DFT-r2SCAN gives BaSiF6 (space group No. 225) (+4.5% (001) biaxial strain) an atomic volume of 21.3 A^3/atom. In experiments on unstrained BaSiF6 (R-3m), the volume is 13.08 Å³/atom (diffraction).

DFT (LDA) gives SnHf2S6 (space group No. 12) an atomic volume of 20.9 A^3/atom.